Computed values

DFT (PBE) run on SrTaO3 [Pm-3m], on the lattice of BaTaO3 finished: νH = 0.293, isotropic aggregate VP = 5.737 km/s, transverse elastic wave velocity in the polycrystal = 3.107 km/s, ΘD (elastic) = 428.0 K
PET-OMat-S (machine-learned potential) run on La2FeCoSi2 [P-4m2], -1.5% biaxial strain in the (001) plane finished: cell volume per atom = 20 Å^3/atom
DFT (PBE) run on Sr2TiSnO6 [Pmm2, no. 25] finished: cell volume per atom = 13 Å^3/atom
SevenNet-0 (machine-learned potential) run on KNaBeF4 [P6_3, no. 173] finished: ΔHf = -3.0 eV per atom
rSCAN run on TiSn3S8, 2D slab finished: calculated electronic band gap = 0.8 eV
DFT (PBEsol) run on wurtzite cadmium(II) sulfide [P6_3mc, no. 186] (remark: doubtful) finished: average high-frequency dielectric constant = 6.276, long-wavelength refractive index n∞ averaged over polarisation directions = 2.505 [measured: electronic permittivity 5.4 (wurtzite), refractive index 2.32]
SevenNet-0 (machine-learned potential) run on TiTaCo2 [P4/mmm, no. 123] finished: cell volume per atom = 14 Å^3/atom
PBE+D3(BJ) run on InN (indium(III) nitride) [F-43m, no. 216] finished: cell volume per atom = 16 Å^3/atom [measured: InN (P63mc): volume 15.39 Å³/atom (diffraction)]
DFT (PBE) run on WTeMoO9 [P3m1, no. 156], [0001], [1-100] shear strain component = +4.5% finished: calculated smallest direct gap = 1.635 eV
DFT (PBEsol) run on FeCoPtNi [Pmm2, no. 25], -0.8% uniaxial deformation along [010] finished: cell volume per atom = 12 Å^3/atom
r2SCAN meta-GGA run on BaB6 (barium hexaboride) [Pm-3m, no. 221] (remark: doubtful: the gap is so narrow that the bands may be crossed or inverted) finished: calculated smallest direct gap = 0.020 eV
DFT (PBEsol) run on RbAuTe2 [P6_3/mmc, no. 194] finished: ΔHf = -0.2 eV per atom
r2SCAN meta-GGA run on SnSi6C7 [R3m, no. 160], +2% equibiaxial strain in (0001) finished: cell volume per atom = 12 Å^3/atom
rigid-ion Morse (force field) run on brookite TiO2 [Pbca], +0.8% biaxial strain in the (010) plane finished: cell volume per atom = 11 Å^3/atom [measured: unstrained TiO2 (Pbca): volume 10.72 Å³/atom (diffraction)]
r2SCAN meta-GGA run on BaPb3Al2Bi2O12 [I4mm, no. 107], in the unit cell of BaPb3Al2Nb2O12 (remark: doubtful: the gap is so narrow that the bands may be crossed or inverted) finished: calculated smallest direct gap = 0.285 eV
DFT (PBEsol) run on Cs2Pb2Cl3IBr2 [Pmm2], +1% biaxial strain in the (001) plane finished: cell volume per atom = 40 Å^3/atom
WC run on CaRuO2S [P4/mmm] finished: density of states N(E) averaged over approximately EF ± 0.2 eV = 0.529 states/eV per atom
DFT (PBEsol) run on BeZnSe2 [R3m] finished: calculated electronic band gap = 2.2 eV
DFT (PBE) run on Zn2CdTe3 [Cmc2_1, no. 36] finished: cell volume per atom = 32 Å^3/atom
Stillinger-Weber (force field) run on Cd3ZnS4 [Pm], -0.5% biaxial strain in the (001) plane finished: cell volume per atom = 23 Å^3/atom
EAM (force field) run on CsCl-type TaMo, [001], [110] shear strain component = +1.8% finished: lowest zone-center optical phonon frequency (negative if imaginary) = 167.3 cm^-1
MACE-MPA-0 (machine-learned potential) run on Hf2ZrSnO8 [Pmm2, no. 25] (remark: without LO-TO splitting) finished: highest phonon wavenumber at q = 0 (without LO–TO splitting) = 658 cm^-1
DFT (PBEsol) run on SnPtTe4, 2D slab, isotropic in-plane strain of +1.2% finished: E_vac − E_VBM = 4.9 eV
r2SCAN+SOC run on MoReS4, 2D slab, isotropic in-plane strain of +2% finished: work function φ = 4.5 eV